{"compound": "KI", "space_group": "Fm-3m", "system": "-1.5% uniaxial strain along [110]", "method": "DFT (PBEsol)", "volume [Å³/atom]": 43, "expt.": "unstrained KI (Fm-3m): volume = 44.09 Å³/atom (diffraction)"}
{"compound": "PbSe3Zn2", "space_group": "Immm", "method": "MACE-MPA-0 (machine-learned potential)", "remark": "without LO-TO splitting", "highest zone-center phonon [cm-1]": 149}
{"compound": "GeSiTiZr", "space_group": "Pmm2", "method": "DFT (PBEsol)", "density of states within about 0.2 eV of the Fermi level [states/eV per atom]": 0.412}
{"compound": "zinc-blende AlSb", "system": "under 0.5 GPa", "method": "PET-OMat-S (machine-learned potential)", "enthalpy relative to the wurtzite structure [meV/atom]": -3.87}